At the PBEsol level, ScNbO4 (Pnc2) shows a B<sub>0</sub> of 165 GPa.
At the PET-OMat-S (machine-learned potential) level, orthorhombic ordered Cd<sub>0.5</sub>Zn<sub>0.5</sub>Se<sub>0.25</sub>Te<sub>0.75</sub> (Pmm2) shows a B<sub>0</sub> of 40 GPa.
At the PBEsol level, orthorhombic Pb<sub>2</sub>CuS<sub>3</sub> (Immm) shows a B<sub>0</sub> of 61 GPa.
According to PBEsol, CsPdBr3 (C2/m) has a B<sub>0</sub> of 9 GPa.
At the MACE-MPA-0 (machine-learned potential) level, Mg4LaAg (P4/mmm) shows a B<sub>0</sub> of 40 GPa.
According to PBEsol, Zr3C2N (P-3m1) has a B<sub>0</sub> of 246 GPa.
At the PBEsol level, Co2HfSi2 (I4/mmm) (at 4 GPa) shows a B<sub>0</sub> of 224 GPa.
According to PBEsol, Ba2Pd3Ga (Pmm2) has a B<sub>0</sub> of 57 GPa.
At the PET-OMat-S (machine-learned potential) level, HgSbAs (R3m) (remark: doubtful: it relaxed to a cell whose proportions differ from the given one's by over 8%) shows a B<sub>0</sub> of 15 GPa.
At the PBEsol level, orthorhombic FeTeSe (Pmn2<sub>1</sub>) shows a B<sub>0</sub> of 122 GPa.
At the PBEsol level, tetragonal Co<sub>2</sub>Pt<sub>2</sub>CuAl (P4mm) shows a B<sub>0</sub> of 209 GPa.
At the PBEsol level, tetragonal ordered Mg<sub>0.25</sub>Cd<sub>0.25</sub>Zn<sub>0.5</sub>Se (I-42m) shows a B<sub>0</sub> of 56 GPa.
According to PBEsol, CaBi2S4 (Cmcm) has a B<sub>0</sub> of 62 GPa.
According to SevenNet-l3i5 (machine-learned potential), tetragonal CsAcF<sub>4</sub> (P4/mmm) has a B<sub>0</sub> of 45 GPa.
According to PET-OMat-S (machine-learned potential), BaSr2In3Sn3H3 (R3) has a B<sub>0</sub> of 35 GPa.
According to PET-OMat-S (machine-learned potential), orthorhombic HfTiSi (Fmmm) has a B<sub>0</sub> of 135 GPa.
According to PET-OMat-S (machine-learned potential), tetragonal HfTi<sub>2</sub>InC (P4/mmm) has a B<sub>0</sub> of 142 GPa.
According to HSE06, tetragonal ZrSi<sub>4</sub>C<sub>5</sub> (I-4) has a B<sub>0</sub> of 208 GPa.
At the PBEsol level, trigonal Cu<sub>2</sub>Ga<sub>2</sub>Sn (P-3m1) shows a B<sub>0</sub> of 82 GPa.
According to PBEsol, MgZnHg4Se4Te2 (Cm) has a B<sub>0</sub> of 48 GPa.
According to HSE06, hexagonal W<sub>2</sub>GeC (P6<sub>3</sub>/mmc) has a B<sub>0</sub> of 263 GPa.
At the BEEF-vdW level, cubic Ti<sub>3</sub>Cu (Pm-3n) shows a B<sub>0</sub> of 119 GPa.
At the PBEsol level, orthorhombic CsNa<sub>2</sub>P (Pmmn) shows a B<sub>0</sub> of 16 GPa.
At the MACE-MPA-0 (machine-learned potential) level, rhombohedral Al<sub>5</sub>NP<sub>3</sub>As (R3m) shows a B<sub>0</sub> of 97 GPa.
At the PBEsol level, tetragonal Ag<sub>3</sub>SbTe<sub>4</sub> (I-42m) shows a B<sub>0</sub> of 47 GPa.
According to PBEsol, tetragonal Ba<sub>2</sub>MgS<sub>2</sub>Cl<sub>2</sub> (I4/mmm) has a B<sub>0</sub> of 42 GPa.
According to PBEsol, tetragonal CaWO<sub>4</sub> has a B<sub>0</sub> of 82 GPa. In the lab, it shows a bulk modulus of 74 GPa (scheelite, powder, ADXRD in diamond-anvil cell).
According to HISS, tetragonal PdAuAgIn (I-4m2) has a B<sub>0</sub> of 125 GPa.
According to PET-MAD-S 1.6 (machine-learned potential), hexagonal PtAg<sub>5</sub> (P-62m) has a B<sub>0</sub> of 107 GPa.
At the MACE-MPA-0 (machine-learned potential) level, tetragonal Sn<sub>8</sub>PbGe (P4/m) (remark: doubtful: it relaxed to a cell whose proportions differ from the given one's by over 8%) shows a B<sub>0</sub> of 51 GPa.
According to SevenNet-0 (machine-learned potential), monoclinic Pd<sub>3</sub>NaAg<sub>2</sub>O<sub>6</sub> (P2/m) has a B<sub>0</sub> of 91 GPa.
According to LDA, Cd3ZnS3Te (Pm) has a B<sub>0</sub> of 62 GPa.